| crystal | space group | case | method | result | experiment |
|---|---|---|---|---|---|
| orthorhombic SiS2 | - | - | diffusion Monte Carlo on cohesion (with LDA's fixed nodes, against r²SCAN) | change in cohesive energy on going from DFT to diffusion QMC 0.00 eV atom⁻¹ | - |
| LaTeI | Pnma, orthorhombic | non-spin-polarized | r²SCAN+rVV10 | mass density 6.20 g/cm^3; cohesive energy E_c 4.49 eV atom⁻¹ | - |
| SrRhAl4Si2 (strontium rhodium aluminum silicide) | P4/mmm, tetragonal | non-spin-polarized | DFT-r2SCAN | mass density 4.01 g/cm^3; cohesive energy E_c 4.45 eV atom⁻¹; density of states at the Fermi level 0.20 per eV per atom | - |
| La2Pt3Ge (lanthanum platinum germanide) | P63/mmc, hexagonal | - | DFT-r2SCAN | total magnetic moment per atom 0.0 μB per atom | - |
| ErFe2B2 | I4/mmm | - | DFT-PBE | cell volume per atom 12 A^3/atom | volume 11.60 Å³/atom (diffraction) |
| IrPS | Pmn21, orthorhombic | - | DFT-r2SCAN | calculated energy gap 1.5 eV | - |
| MgB4 (magnesium boride) | Imma, orthorhombic | - | DFT-r2SCAN | cell volume per atom 9 A^3/atom | MgB4 (Pnma): volume 9.04 Å³/atom (diffraction) |
| intermetallic GdRh5 | P6/mmm, hexagonal | - | DFT-PBE | total magnetic moment per atom 0.0 μB per atom | - |